## β-niobium subcarbide
HSE06 results
theoretical band gap: 0.0 eV
observed: NbC0.5 (alloy, orthorhombic): band gap = 0 eV (a metal, no gap)

## BiInSb2Te6 (space group C2), ordered, space group Imm2, 67% unlike pairs
TM results
DOS within ~0.4 eV of EF: 0.446 states/eV per atom

## CsRbNa2Cd2O4 (space group C2), -1.2% biaxial strain parallel to (001)
GGA-PBEsol results
me*: 0.30 m₀

## Ru2Cu7Al3 (space group I-4m2)
PBEsol+DMFT results
theoretical band gap: 0.0 eV

## AlNb2Mo intermetallic (space group Immm)
GGA-PBEsol results
average volume per atom: 16 Å³/atom

## ZrNb2ReS8 (zirconium niobium rhenium sulfide) (space group P3m1)
r2SCAN+D3(BJ) results
average volume per atom: 20 Å³/atom

## ordered Sr0.25Ca0.75O3 (space group C2)
HSE06 results
theoretical minimum direct energy gap: 4.510 eV
median optical transition energy E_med: 12.41 eV

## Mg2Pb3S3Se2 (space group Imm2), +2% biaxial strain parallel to (001)
HSE06 results
theoretical band gap: 1.3 eV

## bismuth oxyselenide (space group I4/mmm), uniaxial [100] strain of +1.5%
LAK results
remark: doubtful: the result may have an error that comes from the set-up or the analysis
me*: 0.19 m₀
observed: unstrained Bi2O2Se (I4/mmm): electron mass = 0.37 m_e (along c)

## AgNiI4 (silver nickel iodide) (space group C2)
PET-OMat-S+D3(BJ) (machine-learned potential) results
remark: doubtful
average volume per atom: 33 Å³/atom

## FeCo2NiPd intermetallic (space group P-1), ordered, space group P-1, 60% unlike pairs
GGA-PBEsol results
average volume per atom: 12 Å³/atom

## MgCd2Hg2Te5 (magnesium cadmium mercury telluride) (space group Imm2), +4.5% biaxial strain parallel to (001)
HSE06 results
theoretical band gap: 0.8 eV

## Ta5Nb (space group P-3m1)
HSE06 results
theoretical band gap: 0.0 eV

## MgCd3ZnS3Se2 (space group P1), ordered, space group P1, 45% unlike pairs
r2SCAN+SOC results
remark: doubtful: it includes the strain energy of another functional's geometry
ΔEf: -1.0 eV/atom

## Ti3TaAl2C2 (space group P-3m1)
PET-MAD-S 1.6 (machine-learned potential) results
lowest zone-center optical phonon frequency (negative if imaginary): 49.41 cm-1

## Zr2Pd2InP (zirconium palladium indium phosphide) (space group I-42d), +2.25% biaxial strain parallel to (100)
r²SCAN results
cell length c: 12.79 angstrom
ρ: 7.387 g/cm3
mean distance to the closest neighbouring atom: 2.670 angstrom
d_min(Pd–first shell): 2.634 angstrom
d_max from Pd to its first coordination shell: 2.781 angstrom
lattice strain perpendicular to the (100) planes: -2.321 %

## C28H12F4N4O2S2 (space group P-1), at 3 GPa
PBEsol+D3 results
remark: doubtful: the gap is so narrow that the bands may be inverted
me*: 1.50 m₀

## VRe (space group Imma)
HSE06 results
remark: doubtful: it includes the strain energy of another functional's geometry
ΔEf: -0.5 eV/atom

## C6H2B2Cl2O4 (space group P-1), at 2 GPa
r2SCAN+D3(BJ) results
remark: doubtful
hole eff. mass (directional harmonic avg.): 1.474 m₀

## Co2NiAl4 intermetallic (space group R-3m)
MACE-MPA-0 (machine-learned potential) results
C44: 76.56 GPa
Hill-averaged Poisson ratio: 0.267
polycrystalline longitudinal sound velocity: 7.100 km s⁻¹
polycrystalline transverse sound velocity: 4.001 km s⁻¹
elastic-constant Debye temperature TD: 564.9 K

## NbSi2 (space group Cmcm)
HSE12s+SOC results
theoretical band gap: 0.0 eV
observed: NbSi2 (P6222): band gap = 0 eV (a metal, no gap)

## Ga2Al2BAs5 (space group R3m), -3.6% axial strain along [0001] at fixed cross-section
GGA-PBEsol results
E_strained − E_unstrained: 14.87 meV/atom
uniaxial stress (tension positive): -6.407 GPa

## Pd2NiSi4 (palladium nickel silicide) (space group C2/m)
MACE-MPA-0 (machine-learned potential) results
Hill-averaged shear modulus GH: 37.27 GPa
Young's modulus (Voigt–Reuss–Hill average): 102.2 GPa
Hill-averaged Poisson ratio: 0.372
polycrystalline longitudinal sound velocity: 5.470 km s⁻¹
polycrystalline transverse sound velocity: 2.473 km s⁻¹
elastic-constant Debye temperature TD: 337.1 K

## copper(II) metaarsenite (space group P42/mbc), -1.5% biaxial strain parallel to (110)
r2SCAN+D3(BJ) results
total magnetic moment per atom: 0.1 Bohr magnetons per atom
observed: CuAs2O4 (P42/mbc): net moment = 0.15 μB/atom (at 1.85 K, by SQUID magnetometry, on randomly oriented crystals)

## C4H12Br4FeP (space group F-43m), +2% biaxial strain in the (001) plane
r2SCAN+D3(BJ) results
average volume per atom: 16 Å³/atom

## CsICl6 (space group R-3), -4.5% biaxial strain parallel to (0001)
r²SCAN results
remark: doubtful: two programs disagree under PBEsol
hole eff. mass (directional harmonic avg.): 4.533 m₀
E_strained − E_unstrained: 13.30 meV/atom

## minrecordite (CaZnC2O6)
HSE06 results
me*: 0.97 m₀

## xenon (space group Fm-3m)
HSE06+D3 results
theoretical minimum direct energy gap: 7.383 eV
hole eff. mass (directional harmonic avg.): 1.981 m₀
observed: Xe (solid, Fm-3m): band gap = 9.28 eV (exciton absorption spectrum)

## MgZn2HgSe4 (magnesium zinc mercury selenide) (space group Ama2)
PET-OMAD-S (machine-learned potential) results
compression modulus: 54 GPa

## PtSn2V2S10 (space group P-3m1)
GAM results
remark: doubtful: the average over energy may be far from the value at the Fermi level itself, and can even change the other way
DOS within ~0.4 eV of EF: 0.387 states/eV per atom

## InS (space group Pnnm), +1.5% uniaxial strain along [001]
HSE06 results
theoretical minimum direct energy gap: 2.612 eV
hole eff. mass (directional harmonic avg.): 0.683 m₀
E_strained − E_unstrained: 1.211 meV/atom
uniaxial stress (tension positive): 0.996 GPa
observed: unstrained InS (orthorhombic, Pnnm): smallest direct gap = 2.58 eV (single crystal, 10 K, optical absorption)

## Ca7Bi3O2 (calcium bismuth oxide) (space group I4/mmm), +1.6% biaxial strain parallel to (001)
r²SCAN results
lattice strain perpendicular to the (001) planes: -2.366 %